mTASK run on epsilon-InSe, [0001] axis strained by -3%, remaining dimensions unchanged finished: calculated band gap = 1.52 eV; vs measured: unstrained InSe (P-6m2): band gap 1.31 eV (4 K, near-band-edge photoluminescence peak)
SG4 run on Pt2CuZn5 (space group I4/mmm) finished: calculated band gap = 0.00 eV
optB86b-vdW run on Zr3PtSe8 (space group P-3m1) (remark: doubtful: the gap is so narrow that the bands may be crossed or inverted) finished: calculated band gap = 0.04 eV
r2SCAN+SOC run on NbZrN (space group P4/nmm) finished: calculated band gap = 0.00 eV